crystal & space group & case & functional & result & measured \\
\hline
InAl$_{2}$Sb$_{3}$ & P3m1 & - & PBE & cell parameter a 4.499 angstrom; unit-cell parameter c 11.02 angstrom & - \\
CeAl$_{3}$ & - & (111) film, thickness of about 10 Å, with substitution of the outermost Ce by Mg & LDA & workfunction 4.17 eV & - \\
monoclinic InGaAl2S6 (indium gallium aluminum sulfide) & Cm & - & PET-OMAD-S (machine-learned potential) & polycrystalline shear modulus in the Voigt-Reuss-Hill approximation 33.05 GPa; isotropic Young's modulus in the Voigt–Reuss–Hill (VRH) scheme 84.98 GPa; maximum zone-centre phonon frequency ω$_{max}$ of the modelled cell 473.6 cm^-1; mixing energy relative to GaAlS$_{3}$ and InAlS$_{3}$ in the Cm structure -19.99 meV/atom & - \\
BeCd$_{4}$Se$_{2}$Te$_{3}$ & Cm & - & PBEsol & harmonic average of the effective mass of holes over crystal directions 0.203 m₀ & - \\
TiSnPt$_{2}$S$_{2}$Se$_{6}$ & Cm & - & rev-vdW-DF2 & V/N 22.5 Å^3/atom & - \\
RuCoAl2 & P4/mmm & (110) surface, 8.2 Å film & WC & theoretical bandgap 0.00 eV & - \\
(100) YAgTe$_{2}$ surface & P$\bar{4}$2$_{1}$m & 17.3-Å-thick slab & r2SCAN+rVV10 & theoretical lowest direct bandgap 0.921 eV & - \\
Bi3SbS2Te4 & Cm & sheet, 1 layer & r2SCAN+D3(BJ) & cleavage energy 0.32 J m-2 & - \\
Ti$_{2}$Zr$_{3}$N$_{5}$ & Immm & - & PET-OMat-S (machine-learned potential) & Debye temperature from elastic constants 675.7 K & - \\
(110) Ag surface & - & 4.2-Å-thick slab & LDA & workfunction 4.76 eV & work function 4.1 eV ((110) face, recommended value from a review of measurements) \\
(010) GeSiO$_{4}$ surface & Cmmm & 9.2-Å-thick slab & rigid-ion Morse (force field) & γ$_{surf}$ 1.95 J m-2 & - \\
CoPd5I2 & I4/mmm & sheet, 1 layer & rVV10 & workfunction 4.74 eV & - \\